Simulation summary

CuRh3 (space group Pm-3m)
functional: PBEsol
bulk modulus B: 255 GPa

omega-Ti, external pressure of 12 GPa
functional: PET-OMAD-S (machine-learned potential)
bulk modulus B: 143 GPa
experimental value: Ti (P6/mmm) at ambient pressure: bulk modulus = 111 GPa (polycrystal, resonant ultrasound)

B3 ZnO, external pressure of 12 GPa
functional: PBEsol
bulk modulus B: 199 GPa
experimental value: ZnO (zincite, P63mc) at ambient pressure: bulk modulus = 143.5 GPa (single crystal, 298 K, adiabatic)

SrAg (space group P4/mmm)
functional: PET-OMAD-S (machine-learned potential)
bulk modulus B: 31 GPa

antifluorite K2Se (space group Fm-3m)
functional: PBEsol
bulk modulus B: 18 GPa

antiperovskite MgCNi3
functional: PET-OMAD-S (machine-learned potential)
bulk modulus B: 184 GPa
experimental value: bulk modulus = 156.9 GPa (powder, synchrotron XRD in a diamond anvil cell to 32 GPa)

Zr2VCN2 (space group P3m1)
functional: PBEsol
bulk modulus B: 266 GPa

TiSiC2 (space group P3m1)
functional: MACE-MPA-0 (machine-learned potential)
bulk modulus B: 154 GPa

CuBr (space group P63mc)
functional: PBEsol
bulk modulus B: 54 GPa
experimental value: CuBr (F-43m): bulk modulus = 38.7 GPa

KNaTe (space group P4/nmm)
functional: PBEsol
bulk modulus B: 18 GPa

Heusler ScNi2Sn (space group Fm-3m)
functional: PBEsol
bulk modulus B: 144 GPa

Ni3O2 (space group R-3m)
functional: PET-OMAD-S (machine-learned potential)
bulk modulus B: 112 GPa